Calculated properties

At the r2SCAN+rVV10 level, the Ru_Ge defect in stannite copper cadmium germanium selenide (1 in 4) shows a total spin moment ms of the cell of 0.000 μ_B and a maximum atom-resolved spin moment of 0.000 μ_B.
According to MACE-MPA-0 (machine-learned potential), a neutral In vacancy (6-fold site) in Pd3In2S2 (R-3m) (28-atom cell, from the pure elements) has a ΔEf of 1.53 eV.
According to r2SCAN, In4SeS (Pm, no. 6) has a N(E) within ~0.4 eV of EF of 0.233 states/eV per atom and a mixing energy relative to In2Se and In2S in the Cmcm structure of 5.291 meV per atom.
At the HSEsol level, La2Au3CuAl4 (P-4m2, no. 115) shows a N(E) within ~0.4 eV of EF of 0.430 states/eV per atom.
According to MACE-MPA-0 (machine-learned potential), Sr4Cu3NiGe2Si2 (Fmm2, no. 42) (remark: doubtful: the cell and its end members may not have kept one structure) has a mixing energy relative to Sr2Ni2GeSi and Sr2Cu2GeSi in the P4mm structure of 11.58 meV per atom.
At the r2SCAN level, the Te_Sb defect (site 2 of 5) in BeSb2 (C2/c, no. 15) (1 in 32) shows a lattice constant a of 11.91 Å, a length of lattice vector b of 11.93 Å, a length of lattice vector c of 9.353 Å, a ⟨d⟩ from the doped site to its 2 NNs of 2.495 Å and a relative change in mean atomic volume of 0.203 %.
At the r2SCAN level, the Si_Cu defect (next to 4 Al and 4 Cu) in D03 Cu3Al (1 in 24) shows a N(E) within ~0.4 eV of EF of 0.250 states/eV per atom.
At the r2SCAN+rVV10 level, LiCrSe2 (P-3m1, no. 164) shows an average volume per atom of 18.2 Å³ per atom.
At the PBEsol level, the (100) surface of U2Ni2In (P4/mbm) (3.7 Å film) shows a computed E_gap of 0.00 eV.
According to LDA, SrRhCoSi2 (I-4m2, no. 119) has a N(E) within ~0.2 eV of EF of 0.392 states/eV per atom.
According to HSE06, the (010) surface plane of LaCrOSe2 (C2/m, no. 12) (7.7 Å film) (remark: doubtful: it includes the strain energy of another functional's geometry) has a surface energy γ of 0.86 J m⁻².
At the MVS level, CaLaCo4 (F-43m, no. 216) shows a N(E) within ~0.4 eV of EF of 1.108 states/eV per atom, a spin polarization P close to the Fermi level of -68.51 % and a maximum atom-resolved spin moment of 1.700 μ_B.
According to HISS, the (11-20) surface plane of Sr2CuGa (R3m, no. 160) (8.7 Å film) has a workfunction of 2.90 eV.
According to r2SCAN, the (110) surface of HfS (I41md) (11.9 Å film) has an average nearest-neighbor distance of 2.557 Å, a z_max − z_min of the slab's atomic positions of 11.09 Å and a smallest interatomic separation of 2.473 Å.
At the TM level, the neutral F_i defect in In2AlSb3 (Pmmn, no. 59) (24-atom cell, from the pure elements) (remark: doubtful: it includes the strain energy of another functional's geometry) shows a ΔEf of -3.31 eV.
At the r2SCAN level, the neutral Va_O defect (site 2 of 4) in VP2O7 (P1, no. 1) (40-atom cell) shows a total spin moment ms of the cell of 4 μ_B and a maximum atom-resolved spin moment of 0.791 μ_B.
At the rev-vdW-DF2 level, the neutral v_Sr defect in SrHf2N3 (Immm, no. 71) (30-atom cell) shows a N(E) within ~0.4 eV of EF of 0.221 states/eV per atom.
At the HISS level, the (110) surface plane of NbVRu2 (P4/mmm, no. 123) (8.2 Å film) shows a N(E) within ~0.2 eV of EF of 0.611 states/eV per atom.
According to PBEsol, the Mn_Ir defect in SrIrZn2 (R3m, no. 160) (1 in 8) has a N(E) within ~0.4 eV of EF of 0.515 states/eV per atom, a spin polarization P close to the Fermi level of -10.07 %, a total spin moment ms of the cell of 3.501 μ_B and a maximum atom-resolved spin moment of 3.472 μ_B.
According to HSE06, the (010) surface plane of Ba2PtAuAl4 (Amm2, no. 38) (8.5 Å film) has a N(E) within ~0.2 eV of EF of 0.400 states/eV per atom.
At the HSE06 level, the S_O defect in LaNbPO (P4/nmm, no. 129) (1 in 8) shows a N(E) within ~0.4 eV of EF of 0.266 states/eV per atom.
When Fe3Ga (Fm-3m) is measured, the ordered moment is 1.7 μB (for Fe). According to BEEF-vdW, Fe3Ga (Pm-3n, no. 223) has a N(E) within ~0.4 eV of EF of 0.668 states/eV per atom, a spin polarization P close to the Fermi level of -17.12 % and a maximum atom-resolved spin moment of 2.228 μ_B.
At the PET-MAD-S 1.6 (machine-learned potential) level, the (111) surface plane of Mg2RuH6 (Fm-3m, no. 225) (7.6 Å film) shows a surface energy γ of 0.57 J m⁻².
According to SevenNet-0 (machine-learned potential), the Ga_Au defect in WPt6Au (P4/mmm, no. 123) (1 in 4) has a ΔE_sub of -1.82 eV.